Computed values

r²SCAN run on face-centered cubic palladium finished: Debye characteristic temperature from elastic data = 242.7 K [experiment: Debye temperature = 273 K (bulk value)]
r²SCAN run on NbCo2Al [P4/mmm] finished: Debye characteristic temperature from elastic data = 516.0 K
GGA-PBEsol run on cobalt arsenide [P63/mmc] finished: Debye characteristic temperature from elastic data = 442.5 K [experiment: CoAs (orthorhombic MnP-type, Pnma): Debye temperature = 397 K (single crystal, calorimetric, heat capacity)]
GGA-PBEsol run on WVC2 [R3m] finished: Debye characteristic temperature from elastic data = 366.4 K
GGA-PBEsol run on ordered Hf0.5Ti0.5N [P-6m2] finished: Debye characteristic temperature from elastic data = 603.2 K
GGA-PBEsol run on Ge3C [P-4m2] finished: Debye characteristic temperature from elastic data = 434.1 K
LDA run on ZrTaCN [P4/mmm] finished: Debye characteristic temperature from elastic data = 633.7 K
GGA-PBEsol run on PdHg2 [P4/mmm] finished: Debye characteristic temperature from elastic data = 174.2 K
GGA-PBEsol run on MgZn2Se3 [I-4m2] finished: Debye characteristic temperature from elastic data = 257.4 K
GGA-PBEsol run on titanium orthosilicate [F-43m] finished: Debye characteristic temperature from elastic data = 453.2 K
PET-MAD-S 1.6 (machine-learned potential) run on Sc4CuAu3 [Im-3m] finished: Debye characteristic temperature from elastic data = 262.3 K
PET-OMAD-S (machine-learned potential) run on YScB4 [Pmmm] finished: Debye characteristic temperature from elastic data = 871.4 K
GGA-PBEsol run on cadmium sulfide [Cmc21] finished: Debye characteristic temperature from elastic data = 216.5 K [experiment: CdS (wurtzite, P63mc): Debye temperature = 219 K (0 K)]
rev-vdW-DF2 run on AlBNAs [R3m] finished: Debye characteristic temperature from elastic data = 704.7 K
GGA-PBEsol run on HfNbCSi [P4/mmm] finished: Debye characteristic temperature from elastic data = 468.8 K
GGA-PBEsol run on hcp Ru [P63/mmc], at 3 GPa finished: Debye characteristic temperature from elastic data = 582.6 K [experiment: Ru (P63/mmc) at ambient pressure: Debye temperature = 600 K (0 K)]
PET-OMAD-S (machine-learned potential) run on SrCa2NBi [P4/mmm] finished: Debye characteristic temperature from elastic data = 328.3 K
r²SCAN run on Ir2RhPt [P4mm] finished: Debye characteristic temperature from elastic data = 400.0 K
GGA-PBEsol run on BaMg2As2 [C2/m] finished: Debye characteristic temperature from elastic data = 318.1 K
GGA-PBEsol run on ordered Si0.5Ge0.5 [P-6m2], +3.6% biaxial strain in the (0001) plane finished: Debye characteristic temperature from elastic data = 426.7 K
GGA-PBEsol run on K4I3F [Pm-3m] finished: Debye characteristic temperature from elastic data = 150.0 K
GGA-PBEsol run on Mo2CSi [P-6m2] finished: Debye characteristic temperature from elastic data = 644.6 K
GGA-PBE run on TiTaGe2 [R-3m] finished: Debye characteristic temperature from elastic data = 310.3 K
GGA-PBEsol run on alpha-NiS [P63/mmc] finished: Debye characteristic temperature from elastic data = 282.1 K [experiment: Debye temperature = 373 K (calorimetric, low-temperature heat capacity)]
GGA-PBEsol run on Ti2CuAl [P4/mmm] finished: Debye characteristic temperature from elastic data = 474.0 K
GGA-PBEsol run on AlB2-type molybdenum diboride, at 10 GPa finished: Debye characteristic temperature from elastic data = 796.4 K [experiment: MoB2 (phase not stated) at ambient pressure: Debye temperature = 534 K (calorimetric, low temperature, acoustic modes only convention, low-temperature heat capacity)]
GGA-PBEsol run on NiCu2Hg [P4/mmm] finished: Debye characteristic temperature from elastic data = 309.5 K
GGA-PBEsol run on InGa2PAs2 [I-4m2] finished: Debye characteristic temperature from elastic data = 314.1 K
LDA run on NbRh [P4/mmm] finished: Debye characteristic temperature from elastic data = 397.8 K
GGA-PBEsol run on BeCdZnTe3 [P3m1] finished: Debye characteristic temperature from elastic data = 215.7 K
PET-OMAD-S (machine-learned potential) run on Mg2NiAgSb2 [P-4m2] finished: Debye characteristic temperature from elastic data = 288.1 K
GGA-PBEsol run on ordered Cd0.5Mg0.5S0.5Se0.5 [R3m] finished: Debye characteristic temperature from elastic data = 228.4 K